Simulation summary

hafnium tungsten oxide (HfWO5) (space group Pmn2_1, no. 31), +0.5% (010) biaxial strain by PBE → theoretical minimum direct energy gap 0.824 eV
rock-salt sodium bromide (space group Fm-3m, no. 225), +3% uniaxial deformation along [001], cell otherwise fixed by PBE0@PBE → theoretical minimum direct energy gap 5.859 eV; vs lab value: unstrained NaBr (NaCl structure, Fm-3m): band gap 7.5 eV (approximate value)
ordered ZrSe1.5S0.5, two-dimensional crystal, +3% in-plane biaxial strain by PBE0@PBE → theoretical minimum direct energy gap 2.478 eV
ordered W0.5Mo0.5O3 (space group P4/nmm, no. 129), pressurized to 5 GPa by HSE06@PBE → theoretical minimum direct energy gap 1.815 eV
beta-tin difluoride (space group P2_12_12_1, no. 19), -1% [100] uniaxial strain by HSE06@PBE → theoretical minimum direct energy gap 4.872 eV
Bi4O3S3 (space group C2) by HSE06@PBE → theoretical minimum direct energy gap 2.006 eV
ordered Hf0.5Zr0.5O2 (space group Pc, no. 7) by HSE06@PBE → theoretical minimum direct energy gap 6.236 eV
thallium indium sulfide-II (space group R-3m, no. 166), shear strain of +4.5% between the [0001] and [11-20] directions by HSE06@PBE → theoretical minimum direct energy gap 1.634 eV; vs lab value: unstrained TlInS2 (layered, C2/c): smallest direct gap 2.58 eV (10 K, absorption and reflection spectroscopy)